Within hybrid DFT (HSE06), Au at the Ag position in Ti$_2$AgAl$_3$ (C2/m) (1/6 substitution) is found to have a D(E) averaged from about 0.4 eV below to about 0.4 eV above E$_F$ of 0.323 states/eV per atom. V4Mo4Cr (I4/mmm) was studied in MACE-MPA-0 (machine-learned potential), where its minimum optical phonon frequency ω$_{min}$ at the Γ point (imaginary modes negative) equals 162.1 1/cm. Within hybrid DFT (HSE06), a neutral Al-on-Ta antisite defect in Ta$_2$Zn$_3$Al$_3$ (Pmmm) (supercell size: 32 atoms) is found to have a D(E) averaged from about 0.4 eV below to about 0.4 eV above E$_F$ of 0.251 states/eV per atom. Within DFT (PBEsol), the (10$\bar{1}$0) face of Ag$_5$Se (P$\bar{6}$2m) (4.4 Å thick layer) is found to have a surface energy per unit area of 1.08 J/m^2. The (10-10) surface of K2HF (R-3m) (6.7 Å film) was studied in HISS (remark: doubtful: it includes the strain energy of another functional's geometry), where its surface energy per unit area equals 0.45 J/m^2. The (001) face of BaAu$_2$SiSe$_4$ (I222) (8.2 Å thick layer) was studied in hybrid DFT (HSE06), where its valence band maximum below the vacuum level equals 5.94 eV. BaPdS$_2$ (Cmcm) was studied in DFT (r2SCAN), where its bulk modulus equals 46 GPa. α-lithium iridate was studied in DFT (r2SCAN), where its length of lattice vector a equals 5.273 angstrom, its cell length b equals 8.406 angstrom, its c lattice constant equals 5.161 angstrom, its ρ equals 7.871 g/cm3, its average nearest-neighbor distance ⟨d$_{NN}$⟩ equals 2.003 angstrom and its lattice angle β of the conventional cell equals 110.4 °. In experiments on it, a = 5.17, b = 8.937, c = 5.123 Å (powder XRD, on the paper's own axes). Ta$_2$V$_2$CN$_3$ (P3m1) was studied in DFT (r2SCAN), where its formation enthalpy equals -0.70 eV atom⁻¹. Within DFT (r2SCAN), the (110) face of MoRu$_2$Al (P4/mmm) (8.4 Å thick layer) is found to have a calculated bandgap of 0.00 eV. The (100) face of FeNi$_5$Ga$_2$ (I4/mmm) (7.3 Å thick layer) was studied in DFT (PBEsol), where its total magnetic moment per atom equals 0.51 μ_B/atom. The (11$\bar{2}$0) face of Fe$_2$Ni$_5$ (R$\bar{3}$m) (4.9 Å thick layer) was studied in MACE-MPA-0 (machine-learned potential), where its surface energy per unit area equals 2.43 J/m^2. Within DFT (PBEsol), Au at the Zn position in La$_2$Zn$_2$In$_3$ (P2$_1$/m) (1/8 substitution) is found to have a D(E) averaged from about 0.4 eV below to about 0.4 eV above E$_F$ of 0.562 states/eV per atom. Co$_7$Cu (Imm2) was studied in DFT (r2SCAN), where its D(E) averaged from about 0.2 eV below to about 0.2 eV above E$_F$ equals 0.636 states/eV per atom, its spin polarisation near the Fermi level equals -58.80 % and its maximum spin magnetic moment on a single atom equals 1.917 Bohr magnetons. Within hybrid DFT (HSE06), a neutral missing Ti atom (site 1 of 3) in Ti$_5$MoCo$_4$ (P4/mmm) (pure-element reservoirs, 40-atom supercell) (remark: doubtful: it includes the strain energy of another functional's geometry) is found to have an energy of formation of 1.94 eV. The (100) face of Pb$_4$SnSe$_5$ (Immm) (6.4 Å thick layer) was studied in GAM (remark: doubtful: it includes the strain energy of another functional's geometry), where its surface energy per unit area equals 0.41 J/m^2. Within r2SCAN+rVV10, Pb substituting for Ge (site 1 of 2) in Pd2Ge (P31m) (1 in 9) is found to have a substitution energy of 1.62 eV. Within hybrid DFT (HSE06), a neutral Ir-on-La antisite defect in LaIrSbO (P4/nmm) (supercell size: 32 atoms) is found to have a D(E) averaged from about 0.4 eV below to about 0.4 eV above E$_F$ of 0.198 states/eV per atom. TiNi2Si6 (P-3m1) was studied in TM (remark: doubtful: it includes the strain energy of another functional's geometry), where its formation enthalpy equals -0.42 eV atom⁻¹. Within SG4, the (11-20) surface of InGa4P2Sb3 (R3m) (8.4 Å film) (remark: doubtful: it includes the strain energy of another functional's geometry) is found to have a surface energy per unit area of 0.51 J/m^2. Within DFT (r2SCAN), Au at the Pt position in CaLaPt$_4$ (F$\bar{4}$3m) (1/16 substitution) is found to have a D(E) averaged from about 0.4 eV below to about 0.4 eV above E$_F$ of 0.526 states/eV per atom. The (100) face of YZnGa$_3$ (I4mm) (12.5 Å thick layer) was studied in r2SCAN+SOC, where its D(E) averaged from about 0.2 eV below to about 0.2 eV above E$_F$ equals 0.253 states/eV per atom. Within HSE06+D3(BJ), a neutral Ga vacancy (site 2 of 6) in Ga6Te3Se2S (Cm) (36-atom cell, from the pure elements) (remark: doubtful: it includes the strain energy of another functional's geometry) is found to have an energy of formation of 2.74 eV. Within hybrid DFT (HSE06), La$_8$SiSb$_5$Bi$_2$ (Ibam) (small pair separation) is found to have a D(E) averaged from about 0.4 eV below to about 0.4 eV above E$_F$ of 0.367 states/eV per atom. Within DFT (r2SCAN), a neutral missing As atom (site 2 of 2) in In$_3$PAs$_2$ (P2$_1$) (supercell size: 24 atoms) (remark: doubtful: the moment doesn't fit the electron count, so bands are partly filled on this k-mesh) is found to have a net magnetic moment of the simulation cell (spin only) of 0.667 Bohr magnetons and a maximum spin magnetic moment on a single atom of 0.105 Bohr magnetons. An isolated sheet of Sn$_2$SSe (Pmc2$_1$) (2 layers thick) was studied in rev-vdW-DF2, where its cleaving energy equals 0.49 J/m^2. Within DFT (LDA), the (110) surface of TiNb2Mo (F-43m) (6.8 Å film) (remark: doubtful: it includes the strain energy of another functional's geometry) is found to have a surface energy per unit area of 2.48 J/m^2. MgAg$_2$I$_4$ (I$\bar{4}$2m) was studied in DFT (r2SCAN), where its formation enthalpy equals -0.82 eV atom⁻¹. The (100) face of trilithium niobate (I4/mmm) (8.2 Å thick layer) was studied in DFT (r2SCAN), where its valence band maximum below the vacuum level equals 6.35 eV. The (110) face of Mn$_4$FeNi$_5$ (P4/mmm) (7.7 Å thick layer) was studied in hybrid DFT (HSE06), where its total magnetic moment per atom equals 2.44 μ_B/atom. Within hybrid DFT (HSE06), As at the Mo position in Cr3Si-type Mo$_3$Al (1/24 substitution) is found to have a substitution energy of 1.83 eV. An isolated sheet of WMoS$_2$Se$_2$ (P2/m) (3 layers thick) was studied in rVV10, where its cleaving energy equals 0.49 J/m^2.